Simulation summary

Task: estimate the v2-sregTM result for NiTa2O6 (Cmmm) (remark: not the ground state).
Answer: largest on-site spin moment 1.631 μB
Experiment gives NiTa2O6 (P42/mnm) an ordered moment of 1.93 μB (for Ni, at 2 K, by neutron diffraction, on a powder).